Simulation summary

Q: What does HSE06, on the structure from r²SCAN, of the electrons alone, at long wavelengths give for TiCa4N4 (#2)?
A: The birefringence in HSE06 is 0.066 and the refractive index in HSE06 is 2.294.

When NdScO3 (Pnma) is measured, the refractive index is 2.15 (film, ellipsometry at 400 nm).
Task: estimate the HSE06, on the structure from r²SCAN, of the electrons alone, at long wavelengths result for orthorhombic perovskite neodymium scandate.
Answer: birefringence in HSE06 0.047 and refractive index in HSE06 2.058

Q: What does HSE06, on the structure from r²SCAN, of the electrons alone, at long wavelengths give for Ba2AuScO4 (P4/mmm)?
A: The birefringence in HSE06 is 0.096 and the refractive index in HSE06 is 2.049.

Q: What does HSE06, on the structure from r²SCAN, of the electrons alone, at long wavelengths give for BiCd2O6As (#36)?
A: The birefringence in HSE06 is 0.117 and the refractive index in HSE06 is 1.975.

Q: What does HSE06, on the structure from r²SCAN, of the electrons alone, at long wavelengths give for YGd3O6 (#206)?
A: The birefringence in HSE06 is 0.000 and the refractive index in HSE06 is 1.921.

Task: estimate the HSE06, on the structure from r²SCAN+rVV10, of the electrons alone, at long wavelengths result for Sn2SrO3 (#62).
Answer: birefringence in HSE06 0.041 and refractive index in HSE06 2.218

Q: What does HSE06, on the structure from r²SCAN+rVV10, of the electrons alone, at long wavelengths give for Ti2CaO5 (#59)?
A: The birefringence in HSE06 is 0.043 and the refractive index in HSE06 is 1.944.

Task: estimate the HSE06, on the structure from r²SCAN, of the electrons alone, at long wavelengths result for O3-NaScO2 (R-3m).
Answer: birefringence in HSE06 0.213 and refractive index in HSE06 1.830

Task: estimate the HSE06, on the structure from r²SCAN+rVV10, of the electrons alone, at long wavelengths result for CuAu-ordered GaSb0.5As0.5 (#115).
Answer: birefringence in HSE06 0.031 and refractive index in HSE06 3.558

Task: estimate the HSE06, on the structure from r²SCAN, of the electrons alone, at long wavelengths result for Sc4C3 (I-43d).
Answer: birefringence in HSE06 0.000 and refractive index in HSE06 3.689

Q: What does HSE06, on the structure from r²SCAN+rVV10, of the electrons alone, at long wavelengths give for BaBS3 (#1)?
A: The birefringence in HSE06 is 0.328 and the refractive index in HSE06 is 2.062.

Task: estimate the HSE06, on the structure from r²SCAN+rVV10, of the electrons alone, at long wavelengths result for Ga2Se5 (#12).
Answer: birefringence in HSE06 1.212 and refractive index in HSE06 2.965